DFT results

Task: estimate the DFT-PBE result for a (1 1 0) slab of SSeSn (Imma, orthorhombic) (10.6 Å film).
Answer: computed smallest direct gap 0.573 eV

Q: What does DFT-PBE give for a (1 0 0) slab of AsGa3Sb2 (Imm2, orthorhombic) (4.3 Å film)?
A: The computed smallest direct gap is 1.384 eV.

Q: What does HSEsol give for ZnTe (F-43m)?
A: The computed smallest direct gap is 1.856 eV.
Experiment gives it a band gap of 2.39 eV (2 K).

Task: estimate the DFT-HSE06 result for a (11-20) slab of SeTeZn2 (P3m1, trigonal) (8.3 Å film).
Answer: computed smallest direct gap 2.902 eV
In the lab, bulk ZnSe0.5Te0.5 (alloy, F-43m) shows a band gap of 2.3 eV.

Q: What does HSE06@PBE give for a (1 1 0) slab of boron nitride (F-43m, cubic) (11.5 Å film)?
A: The computed smallest direct gap is 4.532 eV.
Measurements on BN (hexagonal (h-BN), P63/mmc) find a smallest direct gap of 6.45 eV (film, doped, 300 K, photocurrent excitation spectroscopy).

Task: estimate the PBE0@PBE result for a 2D sheet of S3Se3Sn2Zr (Cm, monoclinic) (2 layers).
Answer: computed smallest direct gap 2.173 eV

Task: estimate the DFT-PBE result for a (0001) slab of hexagonal lanthana (P-3m1, trigonal) (6.2 Å film).
Answer: computed smallest direct gap 3.932 eV
As measured, La2O3 (C-form, Ia-3) has an optical gap of 5.6 eV (film, onset of strong absorption, UV absorption edge).

Q: What does DFT-PBEsol give for the (110) surface of ScAlN2 (P4/mmm) (12.9 Å film)?
A: The computed smallest direct gap is 1.152 eV.

Q: What does HSE06@PBE give for the gallium aluminum arsenide Ga2AlAs3 (Cmc21, orthorhombic)?
A: The computed smallest direct gap is 1.649 eV.

Q: What does DFT (LDA) give for a (11-20) slab of Pb5S4Se (R-3m, rhombohedral) (4.2 Å film)?
A: The computed smallest direct gap is 1.625 eV.

Task: estimate the GLLB-SC result for a 2D sheet of tungsten molybdenum sulfide WMo2S6 (Cm, monoclinic) (1 layer).
Answer: computed smallest direct gap 2.315 eV

Q: What does HSE06@PBE give for a (1 0 0) slab of barium strontium fluoride BaSrF4 (Pmn21, orthorhombic) (6.0 Å film)?
A: The computed smallest direct gap is 7.849 eV.

Task: estimate the r²SCAN+D3(BJ) result for a 2D sheet of BiSbSe3 (R3m, rhombohedral) (2 layers).
Answer: computed smallest direct gap 0.579 eV

Task: estimate the DFT-r2SCAN result for the (11-20) surface of Al2NP (P3m1) (5.2 Å film).
Answer: computed smallest direct gap 2.052 eV

Q: What does HSE06@PBE give for the hafnium zirconium sulfide HfZrS4 (C2/m, monoclinic)?
A: The computed smallest direct gap is 1.677 eV.

Q: What does HSE06@PBE give for a (1 0 0) slab of AlAs2Ga2Sb (Pmn21, orthorhombic) (8.2 Å film)?
A: The computed smallest direct gap is 1.662 eV.

Q: What does HSE06@PBE give for GaIn3Se3Te (Cm, monoclinic)?
A: The computed smallest direct gap is 0.878 eV.

Q: What does HSE06@PBE give for a (1 1 0) slab of rock-salt lead(II) selenide (Fm-3m, cubic) (4.4 Å film)?
A: The computed smallest direct gap is 2.281 eV.
In experiments on bulk PbSe (rocksalt, Fm-3m), the smallest direct gap is 0.29 eV (300 K, direct).

Q: What does HSE06@PBE give for a (10-10) slab of wurtzite zinc(II) oxide (5.7 Å film)?
A: The computed smallest direct gap is 2.959 eV.
In experiments on bulk ZnO (P63mc), the band gap is 3.2 eV (300 K).

Task: estimate the HSE06@PBE result for a 2D sheet of tetradymite-type Bi2Se2Te (1 layer).
Answer: computed smallest direct gap 1.901 eV
In the lab, bulk Bi2Se2Te (alloy, R-3m) shows a band gap of 0.25 eV (ARPES at 10-80 K).

Q: What does r²SCAN+D3(BJ) give for a 2D sheet of silver nitrite (Imm2, orthorhombic) (3 layers)?
A: The computed smallest direct gap is 1.497 eV.

Task: estimate the PBE0@PBE result for a (0 0 1) slab of orthorhombic barium germanate (19.3 Å film) (remark: doubtful: the k-mesh, or the interpolation on it, may be too coarse).
Answer: computed smallest direct gap 5.955 eV

Task: estimate the revPBE+D3 result for a (1 0 0) slab of AsGa2P (Pmn21, orthorhombic) (7.9 Å film).
Answer: computed smallest direct gap 1.261 eV
In experiments on GaP0.5As0.5 (alloy, F-43m), the smallest direct gap is 2.04 eV (polycrystal, 1e+17 carriers per cm³, 300 K, electroreflectance).

Q: What does DFT-PBEsol give for a (0 1 0) slab of As2Ga3Sb (Cc, monoclinic) (7.1 Å film)?
A: The computed smallest direct gap is 0.935 eV.